DFT results

At the RPBE level, Ni3Pt4 (space group I4/mmm) (compare: mixture) shows a V_RPBE of 14.05 Å3/atom, an energy of formation E_f at the RPBE level of -0.096 eV per atom and a maximum atomic moment m_max at the RPBE level of 0.87 μB. According to RPBE, monoclinic NbAs2 (niobium diarsenide) (space group C2/m, no. 12) (compare: mixture) has a V_RPBE of 18.72 Å3/atom and an energy of formation E_f at the RPBE level of -0.456 eV per atom. Measurements on NbAs2 (C2/m) find a volume of 18.01 Å³/atom (295 K, diffraction).